Compound	Symmetry	experimental value	Method	Result
SrAg(CO3)2	C2/c	-	DFT-r2SCAN	electron mass (at 8° from [101]) 2.1 m_e; electron mass (along b) 5.6 m_e; electron mass (at 16° from [10−1]) 7.3 m_e
CdAs2	P21/c	CdAs2 (I4122): electron mass 0.58 m_e (in the basal plane, cyclotron resonance)	r2SCAN+rVV10	electron mass (at 2° from c) 0.080 m_e; electron mass (at 2° from the normal to the bc plane) 0.19 m_e; electron mass (along b) 0.27 m_e
Fe2VS3	P2_1/m	-	r2SCAN+rVV10	electron mass (along b) 4.5 m_e; electron mass (at 2° from c) 5.5 m_e
B4PoO8	C2/c	-	DFT-r2SCAN	electron mass (along c) 1.2 m_e; electron mass (along b) 6.0 m_e; electron mass (normal to the bc plane) 19 m_e
FeRuO4	P2_1/c	-	r2SCAN+U	electron mass (at 29° from the normal to the ab plane) 0.78 m_e; electron mass (along b) 6.8 m_e; electron mass (at 29° from a) 8.7 m_e
La2NI2F	Ibam	-	r2SCAN+rVV10	electron mass (along a) 0.54 m_e; electron mass (along c) 0.55 m_e; electron mass (along b) 4.1 m_e
BaCr2S4	Pmmn	-	DFT-r2SCAN	electron mass (along a) 1.2 m_e; electron mass (along c) 1.6 m_e; electron mass (along b) 34 m_e
LaAgP2Se6	P-31c	-	r2SCAN+rVV10	electron mass (in the ab plane) 0.70 m_e; electron mass (along c) 14 m_e
NaCaBe2(BO3)2F	Cc	-	DFT-r2SCAN	electron mass (at 4° from the normal to the ab plane) 0.45 m_e; electron mass (at 4° from a) 0.67 m_e; electron mass (along b) 0.70 m_e
BiInWO6	P-31c	-	DFT-r2SCAN	electron mass (in the ab plane) 0.57 m_e; electron mass (along c) 0.75 m_e
Li3CeY2Se6	C2/m	-	DFT-r2SCAN	electron mass (along b) 0.62 m_e; electron mass (across that direction) 0.63 m_e
Ba3CeTh2N6	C2/m	-	DFT-r2SCAN	electron mass (at 2° from the normal to the ab plane) 0.50 m_e; electron mass (across that direction) 0.43 m_e